DFT results

| Crystal | Space group | System | Functional | Remark | Result | measured |
|---|---|---|---|---|---|---|
| SrLu$_{2}$MnF$_{10}$ | #139 | - | PBE+U | - | net magnetic moment μ 0.4 μ_B/atom | - |
| Ba$_{3}$GeS$_{4}$ | #221 | - | MACE-MPA-0 (machine-learned potential) | - | polycrystalline longitudinal elastic wave velocity v$_{l}$ 4.400 km s⁻¹; S-wave velocity of the polycrystalline material 2.464 km s⁻¹; Debye temperature (elastic) 260.1 K | - |
| ZnLa2P2Te | P-6m2 | - | PET-OMat-S (machine-learned potential) | - | isotropic shear modulus μ (Hill approximation) 5.86 GPa; E$_{Hill}$ 16.85 GPa; elastic modulus C$_{11}$ 63.42 GPa; elastic modulus C$_{12}$ 33.17 GPa; elastic modulus C$_{13}$ 34.38 GPa; elastic modulus C$_{33}$ 82.70 GPa | - |
| TaNbC2 | R-3m | - | DFT-PBE | - | electronic density of states near the Fermi level (within about 0.2 eV) 0.369 states/eV per atom | - |
| YSc$_{2}$InN$_{4}$ | #67 | - | DFT-PBE | doubtful: it includes the strain energy of another functional's geometry | total energy with respect to the I-4m2-ordered phase -5.732 meV atom⁻¹ | - |
| CrNiCl$_{6}$ | #146 | - | rev-vdW-DF2 | not the ground state | formation energy -1.0 eV/atom | - |
| Ru$_{2}$RhAl$_{3}$ | #47 | - | rev-vdW-DF2 | doubtful: it includes the strain energy of another functional's geometry | formation energy -0.8 eV/atom | - |
| Hf$_{3}$ZrSe$_{8}$ | - | 2D slab, uniaxial Δa/a$_{0}$ = +1.5%, with a the shortest lattice vector | HSE03 | - | computed min. direct gap 1.095 eV | - |
| KBiS$_{2}$ | #74 | - | DFT-PBEsol | - | mean atomic volume 26 Å^3/atom | KBiS2 (R-3m): volume = 27.18 Å³/atom (293 K, diffraction) |
| sylvanite AuAgTe$_{4}$ | - | -4.5% biaxial strain parallel to (100), zero out-of-plane strain | DFT-PBEsol | - | avg. in-plane stress (+ = tension) -3.479 GPa | - |
| TaSnSe4 | P2/m | - | r2SCAN+D3(BJ) | - | density of states at the Fermi level 0.470 states/eV per atom | - |
| InGa$_{2}$Al$_{3}$N$_{6}$ | #156 | -2.4% biaxial strain parallel to (11-20), zero out-of-plane strain | MACE-MPA-0 (machine-learned potential) | - | strain-induced change in total energy 16.98 meV atom⁻¹; avg. in-plane stress (+ = tension) -9.973 GPa | - |
| Al$_{6}$PAs$_{5}$ | #156 | - | SevenNet-l3i5 (machine-learned potential) | - | formation energy -0.5 eV/atom | - |
| body-centered cubic K | - | - | optB88-vdW | - | elastic modulus C$_{44}$ 3.62 GPa; ν (Hill average) 0.332; polycrystalline longitudinal elastic wave velocity v$_{l}$ 3.126 km s⁻¹; S-wave velocity of the polycrystalline material 1.567 km s⁻¹; Debye temperature (elastic) 132.3 K | C44 = 1.88 GPa (single crystal), Poisson's ratio = 0.35 (bcc, polycrystal, derived from measured elastic moduli), longitudinal speed of sound = 2.275 km/s (298 K, quasi-isotropic), transverse speed of sound = 1230 m/s (bcc), Debye temperature = 100 K (approximate value) |
| NaYAsBr | #160 | -2% (0001) biaxial strain | DFT (LDA) | - | lowest optical-branch frequency at the BZ center (negative for an imaginary mode) 78.08 cm⁻¹; average electronic part of the relative permittivity 6.971 | - |
| InGaNAs | R3m | +1.12% shear strain between [0001] and [1-100] | r2SCAN+rVV10 | - | electronic density of states near the Fermi level (within about 0.2 eV) 0.308 states/eV per atom | - |
| MnNiF4 | Cmmm | +0.75% biaxial strain in the (100) plane | DFT-PBEsol | - | unit-cell parameter a 6.644 Å; cell length b 6.773 Å; unit cell dimension c 3.170 Å; density ρ 4.415 g/cc; average nearest-neighbor distance ⟨d$_{NN}$⟩ 2.026 Å; shortest Ni–neighbor distance in the first coordination shell 2.014 Å | - |
| Li8SnO6 | P63cm | - | DFT-PBEsol | - | low-frequency dielectric constant 9 | - |
| Mn3IrN | P-4m2 | - | DFT-PBE | - | electronic density of states near the Fermi level (within about 0.4 eV) 0.637 states/eV per atom; highest spin magnetic moment among all atomic sites 2.732 Bohr magnetons | - |
| TaNbMo$_{2}$Co$_{8}$ | #156 | - | DFT-r2SCAN | doubtful | net magnetic moment μ 1.2 μ_B/atom | - |
| WNi2Al | Fm-3m | on the lattice of WRu2Al | DFT-PBEsol | - | net magnetic moment μ 0.0 μ_B/atom | - |
| SnO$_{2}$ | #186 | - | PBE+D3(BJ) | - | mean atomic volume 13 Å^3/atom | SnO2 (P42/mnm): volume = 11.92 Å³/atom (diffraction) |
| LiCaMg$_{2}$ | #123 | +3.6% (001) biaxial strain | SCAN | - | mean atomic volume 27 Å^3/atom | - |
| Zn$_{2}$Ga$_{3}$AlO$_{8}$ | #166 | +1.5% (0001) biaxial strain | DFT-PBEsol | - | strain-induced change in total energy 5.176 meV atom⁻¹; avg. in-plane stress (+ = tension) 5.601 GPa | - |